Calculated properties

GGA-PBEsol gives bcc vanadium metal a D_calc of 6.525 g/cm^3, a mean nearest-neighbor separation of 2.563 Å, an a-axis lattice constant of 2.960 Å and a mean distance between the vanadium site and the 8 closest atoms of 2.563 Å. Experimentally, it has a density of 6110 kg/m³ (bcc, 292 K) and a = 3.03 Å (bcc).
r²SCAN gives fluorite-type AuIn₂ a resistivity ρ at 300 K of 8 uOhm cm. Experimentally, AuIn2 (Fm-3m) has a resistivity of 8 μΩ cm (295 K, quoted from Jan et al.).
r2SCAN0 gives wurtzite indium(III) nitride [P6₃mc] (biaxially strained by +4.5% in the (0001) plane) (remark: doubtful: the step to a band edge, which was taken from another method's bands, may not hold here) a calculated lowest direct bandgap of 1.303 eV. In the lab, unstrained InN (P63mc) shows a band gap of 0.7 eV (approximate).
LDA gives antifluorite rubidium sulphide (pressure: 2 GPa) an electron effective mass of 0.32 m_e.
GW (G₀W₀@LDA) gives zinc-blende beryllium sulphide (+0.5% strain applied along the [110] axis) a calculated lowest direct bandgap of 7.305 eV.
GGA-PBEsol gives B2 TiRu [Pm-3m] (at 3 GPa) a DOS within ~0.2 eV of E_F of 0.253 states/eV per atom, a mean Fermi velocity ⟨v_F⟩ of 7.455 10⁵ m/s, an intraband plasma frequency ω_p (isotropic average) of 5.061 eV and a direction-averaged ρλ of 14.17 10⁻¹⁶ Ω m².
GGA-PBEsol gives tetragonal RhSe₂ (rhodium diselenide) [P4₂/mnm] a DOS within ~0.2 eV of E_F of 1.144 states/eV per atom.
GGA-PBEsol predicts that NaCl-type barium sulphide (biaxially strained by -2% in the (001) plane) has a cell volume per atom of 31 Å³ per atom. As measured, unstrained BaS (Fm-3m) has a volume of 32.58 Å³/atom (diffraction).